Compound, Symmetry, Case, measured, Functional, Remark, Result
monoclinic sodium cobalt zirconium chloride (NaCoZr2Cl11), C2/m, -, -, SCAN, -, largest spin moment on one atom 2.593 μB
hexagonal Nb1 Se1 Te1, P63mc, -, -, PBE+D3(BJ), -, density 7.065 g/cm³; mean distance to the nearest neighbour 2.658 Å; lattice constant a 3.519 Å; lattice constant c 13.13 Å; mean distance from the Nb site to its 6 nearest neighbours 2.693 Å
orthorhombic ordered Sn0.75Ge0.25O2, Immm, -, -, rigid-ion Morse (force field), -, volume 11 Å³ per atom
Fe2PtPd, P4/mmm, spins alternating (100) planes, -, DFT-PBE, -, net moment 0.0 μB per atom
Pd (palladium), -, -, volume 14.75 Å³/atom (diffraction), DFT (LDA), -, volume 14 Å³ per atom
trigonal gold aluminum selenide (AuAlSe2), P3m1, -, -, SevenNet-l3i5 (machine-learned potential), -, volume 26 Å³ per atom
trigonal As1 Au1 Br1 In1, P3m1, on the lattice of AuInAsI, -, PBE+D3(BJ), -, density of states within about 0.2 eV of the Fermi level 0.589 states/eV per atom; mean Fermi velocity 3.110 10⁵ m/s
monoclinic Al3 As2 In3 Sb4, Cm, +2.25% uniaxial strain along [001], -, DFT-PBE, -, longest distance from Al to its first shell of neighbours 2.806 Å; mean transverse strain -0.603 %
hexagonal Au2 Nb3 S6 Te1, P-62m, -, -, WC, -, calculated band gap 0.0 eV
tetragonal intermetallic CoPt2Ni, I-4m2, -, -, DFT-PBE, -, calculated band gap 0.0 eV
hexagonal Hf1 Re1 S2 Se2, P-6m2, +3.6% biaxial strain in the (0001) plane, -, rev-vdW-DF2, -, strain normal to the (0001) plane -1.148 %
cubic intermetallic YPtCu4, F-43m, -, -, DFT-PBEsol, without LO-TO splitting, top optical phonon 325 cm⁻¹
rhombohedral zinc gallium aluminum oxide (Zn3GaAlO6), R3m, -, -, SevenNet-0 (machine-learned potential), without LO-TO splitting, top optical phonon 662 cm⁻¹
orthorhombic intermetallic CoNiAl2, Cmcm, +2% biaxial strain in the (001) plane, -, DFT-PBEsol, -, net moment 0.0 μB per atom
FeNiP, Pm, -1% biaxial strain in the (010) plane, -, DFT-PBE, -, net moment 0.4 μB per atom
tetragonal barium titanium tin oxide (Ba2TiSnO6), P4/mmm, -3% biaxial strain in the (110) plane, -, DFT-PBEsol, -, strain normal to the (110) plane 2.208 %
tetragonal NbP (niobium phosphide), I41md, -3% biaxial strain in the (001) plane, "unstrained NbP (non-centrosymmetric tetragonal, I41md): band gap 0 eV (metallic, no gap)", DFT-PBEsol, -, calculated band gap 0.0 eV
hexagonal Ag3 Br2 Cl1, P-6m2, -, -, DFT-PBEsol, without LO-TO splitting, top optical phonon 165 cm⁻¹
trigonal gallium aluminum antimonide (Ga5AlSb6), P3m1, at 4.5 GPa, -, DFT-PBE, -, hole mass (harmonic mean over directions) 0.065 m_e
orthorhombic ordered SrHf0.5Zr0.5O3, Amm2, -, -, HSE06@PBE, -, calculated smallest direct gap 5.747 eV
α′-Ag3In, Pm-3m, -, -, DFT (LDA), -, density of states within about 0.2 eV of the Fermi level 0.284 states/eV per atom; mean Fermi velocity 12.51 10⁵ m/s
3R-MoSe2, R3m, -, "MoSe2 (R3m): optical gap 1.54 eV (nanostructure, 1 layer, photoluminescence)", DFT (LDA), -, calculated band gap 0.7 eV
monoclinic magnesium cadmium zinc oxide (MgCdZnO3), Cm, "+1.5% biaxial strain in the (001) plane, other dimensions held", -, DFT-PBEsol, doubtful, hole mass (harmonic mean over directions) 0.581 m_e
rhombohedral Al1 As4 In6 Sb3, R3m, -1% biaxial strain in the (0001) plane, -, DFT-PBE, -, lattice constant a 4.429 Å; lattice constant c 77.15 Å; density 5.250 g/cm³; mean distance to the nearest neighbour 2.691 Å; shortest distance from As to its first shell of neighbours 2.667 Å; longest distance from As to its first shell of neighbours 2.701 Å